First-principles data

Calculations on AgNiI4 in C2 with PBEsol yield a largest local spin magnetic moment μ_spin of 1.113 μ_B.
With SCAN0, we obtain for NaGdO2 in R-3m a largest local spin magnetic moment μ_spin of 6.873 μ_B.
With HSE06, we obtain for RaCrS2 in P4/nmm (+4.5% biaxial strain in the (001) plane, other dimensions held) a largest local spin magnetic moment μ_spin of 3.480 μ_B.
With LDA+U, we obtain for C14H24N2NiO15P4 in C2/c a largest local spin magnetic moment μ_spin of 1.722 μ_B.
With HSEsol, we obtain for SrCr7O12 in Im-3 a largest local spin magnetic moment μ_spin of 2.910 μ_B.
Calculations on infinite-layer YNiO2 in P4/mmm with r²SCAN+SOC (remark: doubtful) yield a largest local spin magnetic moment μ_spin of 0.829 μ_B.
Calculations on MgNbFeAl in F-43m (on the lattice of MgNbRuAl) with LDA yield a largest local spin magnetic moment μ_spin of 0.000 μ_B.
With HSE06+D3(BJ), we obtain for VPtS4 in Cm (spins parallel) a largest local spin magnetic moment μ_spin of 1.218 μ_B.
With rev-vdW-DF2, we obtain for RbMnSb in P4/nmm a largest local spin magnetic moment μ_spin of 3.779 μ_B. As measured, it has an ordered moment of 4.22 μB (powder, for Mn, 9.9 K, neutron diffraction).
Calculations on MnMoAs2 in Pmn21 (spins 90° spiral) with PBEsol yield a largest local spin magnetic moment μ_spin of 2.324 μ_B, an energy relative to the solution from a ferromagnetic initial guess of 171.5 meV per Mn atom and a mean density of states in a window of roughly ±0.4 eV centred on EF of 0.759 states/eV per atom.
With r²SCAN, we obtain for FeIn2SnO6 in R-3 (spins alternating (10-11) planes) a largest local spin magnetic moment μ_spin of 3.599 μ_B.
Calculations on Ba2CoHgO4 in P2/m with PBEsol+SOC yield a largest local spin magnetic moment μ_spin of 2.342 μ_B and a max. abs. orbital moment on a single atom of 0.079 μ_B.
Calculations on rocksalt NpBi with HSE06 yield a largest local spin magnetic moment μ_spin of 3.725 μ_B. Experiment gives it an ordered moment of 2.42 μB (for Np).
Calculations on Eu4Sb2O in I4/mmm (+0.8% biaxial strain in the (001) plane) with HSE06 yield a largest local spin magnetic moment μ_spin of 6.733 μ_B.
With r²SCAN, we obtain for H4FeNBr3 in P63 a largest local spin magnetic moment μ_spin of 3.567 μ_B.
With rVV10+U, we obtain for ScBiFe2O6 in R3 (spins ferromagnetic) a largest local spin magnetic moment μ_spin of 4.286 μ_B.
Calculations on CoPtBr6 in C2/m (spins alternating (010) planes) with B1WC yield a largest local spin magnetic moment μ_spin of 2.553 μ_B.
Calculations on Pb2MnWO6 in C2/m with r²SCAN yield a largest local spin magnetic moment μ_spin of 4.493 μ_B.
With HSE06, we obtain for Cr2Se2ClI in Pmm2 (+1% biaxial strain in the (001) plane) a largest local spin magnetic moment μ_spin of 3.150 μ_B.
With AM05, we obtain for CdLa2MnO6 in R-3 a largest local spin magnetic moment μ_spin of 2.682 μ_B.
Calculations on Mg3MnO4 in Pmmm (+1.6% biaxial strain in the (010) plane, other dimensions held) with LDA yield a largest local spin magnetic moment μ_spin of 4.081 μ_B, a spin-orbit-induced magnetic anisotropy energy (positive for an easy axis) of 0.009 meV per atom, a uniaxial magnetocrystalline anisotropy constant Ku (positive for easy axis) of 0.151 MJ/m³, an orbital moment m_orb of the most strongly magnetic element of 0.003 μ_B, a ΔE vs. the undeformed cell of 5.705 meV per atom and a half-trace of the in-plane stress tensor (compression negative) of 5.867 GPa.
Calculations on CuGeF4 in C2/c (at 3 GPa) with BEEF-vdW yield a largest local spin magnetic moment μ_spin of 0.694 μ_B.
With rSCAN, we obtain for Cu4ZnCdO8 in F-43m a largest local spin magnetic moment μ_spin of 0.937 μ_B.
Calculations on HfZr2VN4 in Cm (+0.75% uniaxial strain along [100]) with HISS yield a largest local spin magnetic moment μ_spin of 2.046 μ_B.
Calculations on RbPrS2 in R-3m (-0.75% biaxial strain in the (0001) plane) with PBEsol+U+SOC yield a largest local spin magnetic moment μ_spin of 1.867 μ_B and a max. abs. orbital moment on a single atom of 1.160 μ_B.
Calculations on V2TiS4Se2 in P3m1 with HSE06 yield a largest local spin magnetic moment μ_spin of 1.166 μ_B.
Calculations on BaSrMnZn2As2O2 in I4mm (+0.5% biaxial strain in the (001) plane) with BEEF-vdW yield a largest local spin magnetic moment μ_spin of 4.253 μ_B.
With PBEsol, we obtain for Y3MoSe6 in R-3 (remark: doubtful) a largest local spin magnetic moment μ_spin of 1.869 μ_B.
With LDA+U, we obtain for MnGeI4 in C2/m a largest local spin magnetic moment μ_spin of 4.541 μ_B.
Calculations on Pb2MnZnO2SeS in P3m1 with HSE06 yield a largest local spin magnetic moment μ_spin of 4.475 μ_B.
With TPSSh, we obtain for FeSCl7 in P1 a largest local spin magnetic moment μ_spin of 3.871 μ_B.
Calculations on Hg2CrAl3O8 in R-3m with PBEsol+SOC yield a largest local spin magnetic moment μ_spin of 2.840 μ_B and a max. abs. orbital moment on a single atom of 0.026 μ_B.